First-principles data

Compound, Symmetry, System, Functional, Remark, Result, lab value
PbCdSe₂, R3m, under 2 GPa, PBEsol, -, calculated E_g 0.8 eV, -
InNbS₄, R-3m, -, PBE, -, electronic density of states near the Fermi level (within about 0.2 eV) 0.472 states/eV per atom, -
sodium indate (NaInO₂), R-3m, -, MACE-MPA-0 (machine-learned potential), -, average volume per atom 13 A^3/atom, -
erbium niobate (ErNbO₄), I-4m2, -, PBEsol, -, lattice parameter along the a axis 3.993 Å; cell parameter along the c axis 10.83 Å; volumetric mass density 6.236 g/cm³; mean nearest-neighbour distance 2.005 Å, -
Ca₆Bi₃Br₂Cl, P31m, -, PBE0@PBE, -, calculated E_g 2.2 eV, -
hexagonal zinc sulfide, -, under uniaxial strain of +1.5% in the [1-100] direction, HSE06@PBE, -, calculated minimum direct band gap 3.151 eV, "unstrained ZnS (2H, P63mc): band gap = 3.91 eV (2 K, gap at Gamma)"
4H-silicon carbide, -, -1.6% (0001) biaxial strain, PBEsol, without LO-TO splitting, highest Γ-point phonon frequency 923 cm-1, "unstrained SiC (3-layer polytype, F-43m): highest zone-centre phonon = 795 cm⁻¹ (Raman)"
MnFe₂Ni₃, P4/mmm, -1% (001) biaxial strain, MEAM (force field), -, energy relative to the unstrained structure 2.312 meV per atom; average in-plane stress (tensile positive) -3.271 GPa, -
ordered MoS₁.₅Se₀.₅, P2/m, -, HSE06, doubtful: it includes the strain energy of another functional's geometry, E − E(Pmm2 ordering) -1.318 meV per atom, -
Hg2BeSeTe2, I-4m2, -, rSCAN, doubtful: the gap is so narrow that the bands may be inverted, electron effective mass m* 0.04 m₀, -
BaSrCa₂Ti₄O₁₂, I4/mmm, -, optB86b-vdW, -, calculated E_g 1.8 eV, -
Ni₄TiGeO₈, F-43m, -, RPBE, not the ground state, net spin moment 0.6 μB/atom, -
RbKTiCl6, F-43m, -, PBEsol, -, average volume per atom 26 A^3/atom, -
GaB₄P₅, Cm, +1.2% (001) biaxial strain, PBEsol, -, calculated E_g 0.4 eV, -
AgCrSeTe, R3m, under 4 GPa, RPBE, -, average volume per atom 25 A^3/atom, -
Ba2NdSbO6, R-3, -3.6% uniaxial strain along [0001], CHGNet 0.3.0 (machine-learned potential), -, average volume per atom 16 A^3/atom, unstrained Ba2NdSbO6 (Fm-3m): volume = 15.59 Å³/atom (diffraction)
BiFeO3, R3m, -, PBEsol, -, average volume per atom 12 A^3/atom, "BiFeO3 (R3c): volume = 12.47 Å³/atom (295 K, diffraction)"
VN, P-62m, -, PBE, -, electronic density of states near the Fermi level (within about 0.2 eV) 0.276 states/eV per atom, -
BeZn4Te5, I-4m2, -, PET-OMAD-S (machine-learned potential), -, lowest Γ-point phonon frequency excluding acoustic modes (imaginary reported as negative) 42.94 cm-1, -
La₃YO₆, Pm, -0.5% (001) biaxial strain, BLYP, -, average volume per atom 17 A^3/atom, -
Zr₄Se₄TeS₃, -, isolated sheet, r2SCAN, doubtful, ionization potential (IP) 5.8 eV, -
HfSnS₄, C2/m, under uniaxial strain of -1.2% in the [001] direction, PBE+D3(BJ), -, "energy relative to the unstrained structure 1.007 meV per atom; σ (uniaxial, tension positive) -1.226 GPa", -
RePt₂Ni, P4/mmm, with the lattice vectors of FePt₂Ni, PBEsol, -, net spin moment 0.0 μB/atom, -
PbGe, P6₃mc, -, PBE, -, bulk modulus 37 GPa, -